First-principles data

Ti2Pd2Au (Cmcm) by r²SCAN, Reuss's bound at 300 K -> r2SCAN-calculated K_Reuss at 300 K 157.9 GPa
tetragonal Ti2Si (I4/mcm) by r²SCAN, Reuss's bound at 300 K -> r2SCAN-calculated K_Reuss at 300 K 143.9 GPa
LiBa2Fe2N3 (C2/c) by r²SCAN, Reuss's bound at 300 K -> r2SCAN-calculated K_Reuss at 300 K 64.2 GPa
hexagonal MgTa2N3 (P63/mcm) by r²SCAN, Reuss's bound at 300 K -> r2SCAN-calculated K_Reuss at 300 K 284.6 GPa
alpha-trizinc divanadate by r²SCAN, Reuss's bound at 300 K -> r2SCAN-calculated K_Reuss at 300 K 123.3 GPa; vs expt.: bulk modulus 115 GPa (powder, high-pressure XRD to 15 GPa)
monoclinic CuSn2As3 (Cc) by r²SCAN, Reuss's bound at 300 K -> r2SCAN-calculated K_Reuss at 300 K 60.8 GPa
Cr3Si-type Mo3Sn by r²SCAN, Reuss's bound at 300 K -> r2SCAN-calculated K_Reuss at 300 K 223.4 GPa
trigonal RuIr2 (P-3m1) by r²SCAN, Reuss's bound at 300 K -> r2SCAN-calculated K_Reuss at 300 K 352.1 GPa
tetragonal TiW2Si6 (I4/mmm) by r²SCAN, Reuss's bound at 300 K -> r2SCAN-calculated K_Reuss at 300 K 192.9 GPa
sulvanite copper niobium selenide (P-43m) by r²SCAN, Reuss's bound at 300 K -> r2SCAN-calculated K_Reuss at 300 K 36.4 GPa
neodymium aluminum oxide perovskite (R-3c) by r²SCAN, Reuss's bound at 300 K -> r2SCAN-calculated K_Reuss at 300 K 198.6 GPa
B3 beryllium selenide by r²SCAN, Reuss's bound at 300 K -> r2SCAN-calculated K_Reuss at 300 K 76.7 GPa; vs expt.: bulk modulus 92 GPa (zincblende)
orthorhombic MnNi4 (Cmmm) by r²SCAN, Reuss's bound at 300 K -> r2SCAN-calculated K_Reuss at 300 K 183.6 GPa
orthorhombic Sc2MgN (Pmmn) by r²SCAN, Reuss's bound at 300 K -> r2SCAN-calculated K_Reuss at 300 K 74.9 GPa
monoclinic CrMnSi2 (P21) by r²SCAN, Reuss's bound at 300 K -> r2SCAN-calculated K_Reuss at 300 K 180.2 GPa
triclinic potassium europium double molybdate (P-1) by r²SCAN, Reuss's bound at 300 K -> r2SCAN-calculated K_Reuss at 300 K 44.7 GPa
tetragonal Sm5Ir2Tl (I4/mcm) by r²SCAN, Reuss's bound at 300 K -> r2SCAN-calculated K_Reuss at 300 K 52.9 GPa
monoclinic Ti4GeSi3 (P21/m) by r²SCAN, Reuss's bound at 300 K -> r2SCAN-calculated K_Reuss at 300 K 143.2 GPa
monoclinic KLiZnO2 (C2/m) by r²SCAN, Reuss's bound at 300 K -> r2SCAN-calculated K_Reuss at 300 K 60.3 GPa
cubic Ba2NiReO6 (Fm-3m) by r²SCAN, Reuss's bound at 300 K -> r2SCAN-calculated K_Reuss at 300 K 137.5 GPa
tetragonal Cd3ZnS4 (I-42m) by r²SCAN, Reuss's bound at 300 K -> r2SCAN-calculated K_Reuss at 300 K 63.0 GPa
hexagonal Hf4GaC3 (P63/mmc) by r²SCAN, Reuss's bound at 300 K -> r2SCAN-calculated K_Reuss at 300 K 175.9 GPa
orthorhombic UTcC2 (Pnma) by r²SCAN, Reuss's bound at 300 K -> r2SCAN-calculated K_Reuss at 300 K 240.5 GPa
orthorhombic HfTiN (Cmmm) by r²SCAN, Reuss's bound at 300 K -> r2SCAN-calculated K_Reuss at 300 K 200.1 GPa